DFT results

When the (10-11) skutterudite Sn<sub>3</sub>Ir<sub>2</sub>Te<sub>3</sub> surface is calculated with r2SCAN+rVV10, the surface energy is 1.03 J/m2. When Sr<sub>4</sub>Al<sub>6</sub>O<sub>12</sub>Te sodalite is calculated with DFT-HSE06, the calculated least direct gap is 3.76 eV and the calculated band gap with spin-orbit coupling is 3.56 eV. When Hg4TeSeS2 (I-42m) is calculated with r2SCAN+rVV10, the volume is 28.6 Å³/atom. When Ag2CdSnTe2Se2 (C2) is calculated with r2SCAN+rVV10, the share of the equilibrium shape on its main form of face is 36 % and the flatness of the equilibrium shape is 1.019. We ran DFT-r2SCAN on the (11-20) trigonal Li<sub>5</sub>Cu<sub>2</sub>Ge<sub>2</sub> surface (P-3m1) (remark: on (11−20), with the saddle 0.82 eV below the gas) and found that its barrier to splitting gaseous H2O in r2SCAN is 0.00 eV. When Ti2NF2 (P-3m1) is calculated with DFT-r2SCAN, the volume is 11.2 Å³/atom. When the (100) orthorhombic CaSc<sub>2</sub>S<sub>4</sub> surface (Pnma) is calculated with DFT-r2SCAN, the surface energy is 0.59 J/m2. When tetragonal AgMg<sub>2</sub>InTe<sub>4</sub> (I-42m) is calculated with DFT-HSE06, the formation energy is -0.72 eV/atom. We ran DFT-r2SCAN on rhombohedral Zr<sub>3</sub>TaZn<sub>8</sub> (R3m) and found that its calculated band gap is 0.00 eV. When LiTbS2 (R-3m) is calculated with DFT-r2SCAN, the density is 4.63 g/cm³ and the energy above competing phases is -45 meV/atom. We ran r2SCAN+rVV10 on orthorhombic PdZnIn (Cmcm) and found that its magnetic moment is 0.00 μB/atom. We ran DFT-r2SCAN on YSb15O24 (Pm) and found that its density-of-states mass of the electrons is 3.92 mₑ, its density-of-states mass of the holes is 5.35 mₑ, its electrons' least distance to the next band, among the states near their edge is 0.03 eV, its electron mass in the lightest direction is 0.49 mₑ, its distance from the electrons' edge to the other spin's is 0.00 eV and its electrons' distance to the next band at their edge is 0.25 eV. When Pr2Cu5Al5 (Pmmm) is calculated with DFT-r2SCAN, the spin polarisation of the current, negative for the minority spin is 0.00 %, the lowest plasma frequency of any direction is 3.46 eV, the highest plasma frequency of any direction is 4.22 eV, the resistivity times mean free path is 16.8 10⁻¹⁶ Ω m², the resistivity times mean free path, along the best axis is 14.1 10⁻¹⁶ Ω m² and the resistivity times mean free path, along the worst axis is 20.0 10⁻¹⁶ Ω m². We ran r2SCAN+rVV10 on orthorhombic Ca<sub>3</sub>Pt<sub>2</sub>Bi<sub>3</sub> (Cmcm) and found that its density is 9.16 g/cm³, its energy above competing phases is 36 meV/atom, its cohesive energy is 4.14 eV/atom and its states at Fermi level is 0.30 per eV per atom. We ran DFT-r2SCAN on the (20-21) hexagonal Ba<sub>3</sub>SrTa<sub>2</sub>O<sub>9</sub> surface (P6<sub>3</sub>/mmc) (remark: may be polar) and found that its surface energy is 1.00 J/m2. We ran r2SCAN+rVV10 on monoclinic Cu<sub>2</sub>CdGeTe<sub>2</sub>Se<sub>2</sub> (C2) and found that its density is 5.92 g/cm³, its energy above competing phases is 21 meV/atom and its cohesive energy is 3.29 eV/atom. We ran DFT-r2SCAN on hexagonal V<sub>2</sub>AlB<sub>6</sub> (P6/mmm) and found that its largest atomic moment is 0.89 μB, its magnetisation is 0.00 T, its size of the spin polarisation at Fermi level is 0.00 % and its lead of parallel spins over the best other order is -48 meV per magnetic atom. When the (112) tetragonal HfTaAl<sub>6</sub> surface (P4/mmm) is calculated with DFT-PBEsol, the work function is 4.20 eV. We ran DFT-r2SCAN on Hf4InN2 (Cmcm) and found that its bulk modulus is 179 GPa. We ran r2SCAN+rVV10 on Ge4Se3S (P-1) and found that its formation energy is -0.23 eV/atom. We ran DFT-r2SCAN on the (111) AuCu3-type GdSn<sub>3</sub> surface and found that its adsorption energy of whole H2O in r2SCAN is -0.79 eV. When the (102) orthorhombic ordered CuTe<sub>0.75</sub>Se<sub>0.25</sub> surface (Pmn2<sub>1</sub>) is calculated with DFT-r2SCAN, the surface energy is 0.27 J/m2. When La16ZnNi7Ir8O48 (P-1) is calculated with r2SCAN+U (remark: the magnetic order is undecided), the magnetic moment is 0.07 μB/atom. We ran DFT-r2SCAN on the (111) fcc Au surface and found that its work function is 5.21 eV. When the (111) surface of Au (Fm-3m) is measured, the work function is 5.31 eV (fcc, (111) face). We ran r2SCAN+rVV10 on Cs4MgBr6 (R-3c) and found that its bulk modulus is 16 GPa. When hexagonal Au<sub>2</sub>ZnGa<sub>2</sub> (P6<sub>3</sub>/mmc) is calculated with DFT-r2SCAN, the volume is 18.6 Å³/atom. We ran r2SCAN+rVV10 on cubic MnCo (Pm-3m) and found that its magnetic moment is 2.02 μB/atom. When monoclinic TeSO<sub>4</sub> (Cc) is calculated with r2SCAN+rVV10, the calculated band gap is 3.36 eV. We ran DFT-r2SCAN on the (001) tetragonal Sr<sub>8</sub>Pd<sub>23</sub>AuO<sub>32</sub> surface (I-4m2) and found that its surface energy is 1.91 J/m2. When orthorhombic TaAsO<sub>4</sub> (Pnna) is calculated with HSE06 with spin-orbit coupling where it matters, over all directions, the electron effective mass is 1.10 m_e. We ran DFT-HSE06 on trigonal ordered Mg<sub>0.2</sub>Zn<sub>0.8</sub>O (P3m1) and found that its calculated band gap is 2.74 eV. Measurements on Mg0.2Zn0.8O (wurtzite, P63mc) find a band gap of 3.58 eV (film, 300 K, UV-Vis transmittance and reflectance). We ran DFT-r2SCAN on the (11-20) rhombohedral V<sub>4</sub>Ru<sub>5</sub>Zn surface (R-3m) and found that its work function is 4.71 eV.